Computed values

Calculations on hexagonal Ni2HfGe (space group #194) with HSE06 yield a calculated band gap of 0.00 eV.
Calculations on Ba3In2WO9 (space group P-3m1) with r2SCAN yield a calculated band gap of 2.85 eV.
With r2SCAN+rVV10, we obtain for rhombohedral RbBiTe2 (space group #166) a calculated band gap of 1.38 eV.
With HSE06, we obtain for SrAu2Br8 (space group I422) a calculated band gap of 1.57 eV.
With r2SCAN, we obtain for YAgAl (space group Pnma) a calculated band gap of 0.00 eV.
With HSE06, we obtain for FeTaO4 (space group P2/c) a calculated band gap of 3.64 eV.
Calculations on monoclinic Hg3ReF6 (space group #12) with HSE06 yield a calculated band gap of 0.00 eV.
Calculations on orthorhombic KEuMnO3 (space group #63) with HSE06 yield a calculated band gap of 1.72 eV.
Calculations on SrSiN2 (space group P21/c) with GW (G0W0 from r2SCAN) yield a calculated band gap of 4.60 eV. As measured, SrSiN2 (P21/c) has an optical gap of 4.2 eV (roughly, at an unstated temperature).
With HSE06, we obtain for monoclinic La6Sn2TeSe3 (space group #12) a calculated band gap of 0.00 eV.
Calculations on rhombohedral CsZn4Sb3O12 (space group #146) with HSE06 yield a calculated band gap of 3.53 eV.
Calculations on CaAuSi (space group Imm2) with r2SCAN yield a calculated band gap of 0.00 eV.
Calculations on rhombohedral Ba2La2CoTe2O12 (space group #148) with GW (G0W0 from r2SCAN) yield a calculated band gap of 3.55 eV.
Calculations on monoclinic Ni8Pt2Ge (space group #12) with HSE06 yield a calculated band gap of 0.00 eV.
Calculations on tetragonal YPd9Ag2 (space group #123) with r2SCAN yield a calculated band gap of 0.00 eV.
With r2SCAN+rVV10, we obtain for YbBr2 (space group Pbcn) a calculated band gap of 0.98 eV.
With HSE06, we obtain for Cs2Te5 (space group Cmcm) a calculated band gap of 0.91 eV.
Calculations on Pb2V5O12 (space group P2/c) with HSE06 yield a calculated band gap of 3.34 eV.
With HSE06, we obtain for monoclinic RbScSiSe4 (space group #11) a calculated band gap of 2.32 eV.
With HSE06, we obtain for rhombohedral BaPbIn2Br6 (space group #146) a calculated band gap of 2.81 eV.
With r2SCAN, we obtain for rhombohedral LiPuS2 (space group #166) a calculated band gap of 0.28 eV.
With HSE06, we obtain for Tl3LaY2Se6 (space group C2/m) a calculated band gap of 1.87 eV.
Calculations on rhombohedral Ba2ZrW2N6 (space group #166) with HSE06 yield a calculated band gap of 1.76 eV.
With r2SCAN, we obtain for Rb3NaAg2H6 (space group P-3m1) a calculated band gap of 2.18 eV.